Simulation summary

MACE-MPA-0 (machine-learned potential) gives bcc niobium metal an average volume per atom of 18.2 Å³ per atom. As measured, it has a volume of 18.56 Å³/atom (diffraction).

PBE predicts that tetragonal ordered Ga$_{0.5}$Al$_{0.5}$P (No. 115) has an average volume per atom of 20.9 Å³ per atom.